Computed values

ZnFe₂RuC in No. 123, uniaxial [001] strain of +3.6%
functional: MACE-MPA-0 (machine-learned potential)
average volume per atom: 11.9 A^3/atom

WNb₂Hf₂C₅ in No. 160, (0001) plane strained biaxially by +1.6%
functional: r²SCAN
average volume per atom: 11.8 A^3/atom

Ir₃La₂GeSi₄ in No. 115, under 1.5 GPa
functional: PET-OMat-S (machine-learned potential)
average volume per atom: 18.1 A^3/atom

Ga₂Mo in No. 180
functional: PET-OMat-S (machine-learned potential)
average volume per atom: 18.0 A^3/atom

PdGeO₃ in No. 12
functional: r2SCAN+rVV10
average volume per atom: 12.0 A^3/atom

KHCl₂ in No. 166
functional: r2SCAN+D3(BJ)
average volume per atom: 29.4 A^3/atom

Mg₅La₂Si₃ in No. 99
functional: BEEF-vdW
average volume per atom: 22.8 A^3/atom

SiF₄ in No. 217
functional: HSE06+D3
remark: doubtful: two programs disagree under rVV10
average volume per atom: 16.0 A^3/atom
measured: volume 15.83 Å³/atom (diffraction)

Li₃SbO₄ in No. 139
functional: SevenNet-l3i5 (machine-learned potential)
average volume per atom: 9.6 A^3/atom
measured: Li3SbO4 (P2/c): volume 9.49 Å³/atom (293 K, diffraction)

Ca₂SiTe₄ in No. 10
functional: MACE-MPA-0 (machine-learned potential)
remark: doubtful: it relaxed to a cell whose proportions differ from the given one's by over 8%
average volume per atom: 30.6 A^3/atom

LaKSb in No. 44, under 6 GPa
functional: PET-MAD-S 1.6 (machine-learned potential)
average volume per atom: 30.8 A^3/atom

In4NP2As in C2
functional: PET-OMat-S (machine-learned potential)
average volume per atom: 24.0 A^3/atom

CaSe₂ in No. 15
functional: PET-OMAD-S (machine-learned potential)
average volume per atom: 24.7 A^3/atom

ordered ZnS₀.₅Se₀.₅ in No. 8, Cm ordered phase, 44% dissimilar pairs
functional: Stillinger-Weber (force field)
average volume per atom: 21.4 A^3/atom

Mo₄V₅ in No. 164
functional: r²SCAN
average volume per atom: 14.2 A^3/atom

SnCs₂Cl₄I₂ in No. 139
functional: OFR2
average volume per atom: 34.4 A^3/atom

Pb₃Si₁₃ in No. 160, uniaxial [0001] strain of -1.5%
functional: r²SCAN
average volume per atom: 23.0 A^3/atom

Fe₅VS₈ in No. 6, under 5 GPa
functional: r²SCAN
average volume per atom: 14.6 A^3/atom

Au₂PbSiSe₄ in No. 23
functional: PBEsol
remark: doubtful: it relaxed to a cell whose proportions differ from the given one's by over 8%
average volume per atom: 25.3 A^3/atom

HgZnCdMgS₄ in No. 25
functional: AM05
average volume per atom: 23.1 A^3/atom

Al₃PtNi₂ in No. 156, (101̄0) plane strained biaxially by -1%
functional: rVV10
average volume per atom: 13.8 A^3/atom

PuGe3 in Pm-3m
functional: r²SCAN
remark: not the ground state
average volume per atom: 19.4 A^3/atom

MoCrO₆ in No. 123
functional: LAK
average volume per atom: 12.9 A^3/atom

Hg₄CdMgP₄ in No. 12
functional: r²SCAN
average volume per atom: 22.1 A^3/atom

MnTl₂F₆ in No. 164
functional: LDA
average volume per atom: 13.8 A^3/atom

PtCoFe₂La₂B₄ in No. 21, uniaxial [001] strain of -1.5%
functional: HSE06
average volume per atom: 13.8 A^3/atom

ordered Cd₀.₈Zn₀.₂O in No. 160, under 8 GPa
functional: PBEsol
average volume per atom: 14.4 A^3/atom

Ni4CuAgIn6 in P2/m, +0.8% uniaxial strain along [100]
functional: PET-MAD-S 1.6 (machine-learned potential)
average volume per atom: 18.1 A^3/atom

C₁₀H₁₂P₂O₄ in No. 2
functional: rVV10
average volume per atom: 10.4 A^3/atom

Cd₂Ag₃CuGe₂S₄Se₄ in No. 5
functional: HSE06
average volume per atom: 24.1 A^3/atom

TaMoSi2C4 in P3m1, at 6 GPa
functional: r²SCAN
average volume per atom: 11.5 A^3/atom

NiIn₂Co₅ in No. 160, (101̄0) plane strained biaxially by +2%
functional: r²SCAN
average volume per atom: 13.9 A^3/atom